According to r2SCAN, Mn incorporated on the Hf sublattice (MnHf) in HfCu₂ (space group I4/mmm) (1 in 9) has a unit-cell parameter a of 3.248 angstrom, a length of lattice vector c of 8.317 angstrom, a ⟨d⟩ from the doped site to its 10 NNs of 2.695 angstrom and a volume change per atom of -1.091 %.
According to r2SCAN, SRO (space group R-3c) has a unit-cell parameter a of 5.598 angstrom and a length of lattice vector c of 13.41 angstrom.
According to r2SCAN, Nb incorporated on the Ti sublattice (NbTi) in TiMoSi (space group P31m) (1 in 9) has a unit-cell parameter a of 6.900 angstrom, a length of lattice vector c of 3.280 angstrom, a ⟨d⟩ from the doped site to its 13 NNs of 2.887 angstrom and a volume change per atom of 0.290 %.
According to r2SCAN, Ti₂FePtN (space group Cmmm) has a unit-cell parameter a of 5.840 angstrom, a cell parameter along the b axis of 5.836 angstrom, a length of lattice vector c of 3.764 angstrom, a density of 9.338 g/cm3, an average nearest-neighbor distance of 2.137 angstrom and an average bond length from Fe to its 2 closest atoms of 1.882 angstrom.
According to r2SCAN, PdCuSn (space group I4/mmm) has a unit-cell parameter a of 3.855 angstrom, a length of lattice vector c of 13.42 angstrom, a density of 9.616 g/cm3, an average nearest-neighbor distance of 2.655 angstrom and a shortest interatomic contact of 2.612 angstrom.
At the r2SCAN level, S substituting for P (next to 3 Hf and 3 Zr) in HfZr3Sb2P2 (space group P3m1) (1 in 8) shows a unit-cell parameter a of 3.836 angstrom, a length of lattice vector c of 13.22 angstrom, a ⟨d⟩ from the doped site to its 6 NNs of 2.603 angstrom and a volume change per atom of -0.252 %.
At the r2SCAN level, V₃Cr₅ (space group Im-3m) shows a unit-cell parameter a of 5.755 angstrom.
According to r2SCAN, SrAgO₂ (space group C2/m) has a unit-cell parameter a of 7.231 angstrom, a cell parameter along the b axis of 9.510 angstrom, a length of lattice vector c of 3.587 angstrom, a density of 6.127 g/cm3, an average nearest-neighbor distance of 2.172 angstrom and a lattice parameter β (conventional cell) of 90.76 °.
At the r2SCAN level, Ge substituting for In in a sheet of InS (1 in 18) shows a unit-cell parameter a of 3.890 angstrom, a thickness between the outermost atoms of 5.138 angstrom, a ⟨d⟩ from the doped site to its 4 NNs of 2.512 angstrom and a per-atom area change ΔA/A_0 of 0.090 %.
At the r2SCAN level, W substituting for Ta in Bi3TaO7 (space group C2221) (1 in 4) shows a unit-cell parameter a of 7.872 angstrom, a cell parameter along the b axis of 10.95 angstrom, a length of lattice vector c of 7.629 angstrom, a ⟨d⟩ from the doped site to its 6 NNs of 1.977 angstrom and a volume change per atom of 0.421 %.
At the HSE06 level, Ga2Ge2O7 (space group C2/m) shows a unit-cell parameter a of 6.093 angstrom, a cell parameter along the b axis of 8.479 angstrom, a length of lattice vector c of 4.891 angstrom, a density of 5.322 g/cm3, an average nearest-neighbor distance of 1.783 angstrom and a lattice parameter β (conventional cell) of 101.6 °.
At the r2SCAN level, Bi incorporated on the Sn sublattice (BiSn) in FrSnTe₃ (space group P-1) (1 in 6) shows a unit-cell parameter a of 7.874 angstrom, a cell parameter along the b axis of 8.226 angstrom, a length of lattice vector c of 8.639 angstrom, a ⟨d⟩ from the doped site to its 4 NNs of 3.017 angstrom and a volume change per atom of 0.317 %.
At the r2SCAN level, H incorporated on the N sublattice (HN) in theta-tantalum nitride (space group P-6m2) (25% H) shows a unit-cell parameter a of 2.930 angstrom, a length of lattice vector c of 2.896 angstrom and a volume change per atom of 0.550 %.
According to r2SCAN, Au substituting for Hf in cubic Hf3N4 (space group I-43d) (1 in 12) has a unit-cell parameter a of 6.744 angstrom, a ⟨d⟩ from the doped site to its 8 NNs of 2.429 angstrom and a volume change per atom of 1.663 %.
According to rev-vdW-DF2, Ge2Sb2S2Te3 (space group Cm) has a unit-cell parameter a of 7.076 angstrom, a cell parameter along the b axis of 4.081 angstrom, a length of lattice vector c of 17.38 angstrom, a density of 5.582 g/cm3, an average nearest-neighbor distance of 2.802 angstrom and an average bond length from Sb to its 3 closest atoms of 2.845 angstrom.
According to r2SCAN, Hf substituting for Ti (site 5 of 5) in Ti7VSi8 (space group Pmmm) (7.14% Hf) has a unit-cell parameter a of 4.180 angstrom, a cell parameter along the b axis of 7.246 angstrom, a length of lattice vector c of 7.590 angstrom, a ⟨d⟩ from the doped site to its 12 NNs of 2.815 angstrom and a volume change per atom of 1.493 %.
According to r2SCAN, YIrO4 (space group P21/c) has a unit-cell parameter a of 7.548 angstrom, a cell parameter along the b axis of 5.302 angstrom and a length of lattice vector c of 7.322 angstrom.
At the r2SCAN level, ScGa₃Al₂N₆ (space group P-4m2) shows a unit-cell parameter a of 3.196 angstrom and a length of lattice vector c of 13.54 angstrom.
According to r2SCAN, Au incorporated on the Ag sublattice (AuAg) in KAgSe (space group P4/nmm) (1 in 8) has a unit-cell parameter a of 4.563 angstrom, a length of lattice vector c of 7.723 angstrom, a ⟨d⟩ from the doped site to its 4 NNs of 2.715 angstrom and a volume change per atom of 2.871 %.
At the HSE06 level, MgZn₄S₄Te (space group R3m) shows a unit-cell parameter a of 3.976 angstrom, a length of lattice vector c of 48.68 angstrom, a density of 4.049 g/cm3, an average nearest-neighbor distance of 2.388 angstrom and a shortest interatomic contact of 2.329 angstrom.
According to r2SCAN, Ir incorporated on the Ga sublattice (IrGa) in zincblende gallium arsenide (space group F-43m) (1 in 16) has a unit-cell parameter a of 5.663 angstrom, a ⟨d⟩ from the doped site to its 4 NNs of 2.395 angstrom and a volume change per atom of -0.185 %.
At the PBEsol level, In4Al3AsSb6 (space group Cm) shows a unit-cell parameter a of 19.33 angstrom, a cell parameter along the b axis of 4.449 angstrom and a length of lattice vector c of 10.90 angstrom.
According to r2SCAN, Ge substituting for Al (next to 3 Ni and 3 Pd) in Zr2PdNi3Al2 (space group P3m1) (1 in 8) has a unit-cell parameter a of 4.120 angstrom, a length of lattice vector c of 8.236 angstrom, a ⟨d⟩ from the doped site to its 6 NNs of 2.494 angstrom and a volume change per atom of -0.099 %.
At the r2SCAN level, In₃Ga₃PAs₅ (space group Cm) shows a unit-cell parameter a of 15.37 angstrom, a cell parameter along the b axis of 4.113 angstrom and a length of lattice vector c of 9.891 angstrom.
According to r2SCAN, BaSrRhO₃ (space group C2/m) has a unit-cell parameter a of 13.72 angstrom, a cell parameter along the b axis of 3.861 angstrom, a length of lattice vector c of 7.582 angstrom, a density of 6.464 g/cm3, an average nearest-neighbor distance of 2.195 angstrom and a lattice parameter β (conventional cell) of 105.9 °.
According to r²SCAN+rVV10, Au substituting for Sb (next to 6 Se) in Sb2Se2Te (space group R3m) (1 in 14) has a unit-cell parameter a of 4.082 angstrom, a length of lattice vector c of 29.71 angstrom, a ⟨d⟩ from the doped site to its 6 NNs of 3.174 angstrom and a volume change per atom of -1.240 %.
At the PBEsol level, europium(II) iodide (space group Pnma) shows a unit-cell parameter a of 12.06 angstrom, a cell parameter along the b axis of 4.745 angstrom, a length of lattice vector c of 8.225 angstrom, a density of 5.727 g/cm3, an average nearest-neighbor distance of 3.238 angstrom and a shortest interatomic contact of 3.218 angstrom. Experimentally, it has a = 12.267, b = 4.888, c = 8.37 Å (293 K, diffraction, on the paper's own axes). Experimentally, EuI2 (phase not stated) has a density of 5.5 g/cm³ (298 K).
At the r2SCAN level, RbMnO₂ (space group P-1) (remark: not the ground state) shows a unit-cell parameter a of 6.547 angstrom, a cell parameter along the b axis of 7.737 angstrom and a length of lattice vector c of 8.485 angstrom.
At the HSE06 level, SrLuCuSe₃ (space group Cmcm) shows a unit-cell parameter a of 4.061 angstrom, a cell parameter along the b axis of 13.54 angstrom and a length of lattice vector c of 10.47 angstrom. In the lab, SrLuCuSe3 (Cmcm) shows a = 4.05, b = 13.457, c = 10.402 Å (on the paper's own axes).
According to r2SCAN, Sc incorporated on the Mg sublattice (ScMg) in MgAs₂ (space group I4₁22) (1 in 8) has a unit-cell parameter a of 7.976 angstrom, a length of lattice vector c of 4.560 angstrom, a ⟨d⟩ from the doped site to its 4 NNs of 2.692 angstrom and a volume change per atom of -0.145 %.
At the r2SCAN level, Ag₄Cu₃Al (space group R3m) shows a unit-cell parameter a of 2.807 angstrom and a length of lattice vector c of 52.65 angstrom.
At the r2SCAN level, P incorporated on the O sublattice (PO) in KO₂Cl (space group Cmcm) (12.5% P) shows a unit-cell parameter a of 6.333 angstrom, a cell parameter along the b axis of 6.821 angstrom, a length of lattice vector c of 7.464 angstrom, an average distance from the impurity site to its closest neighbour of 1.993 angstrom and a volume change per atom of 12.91 %.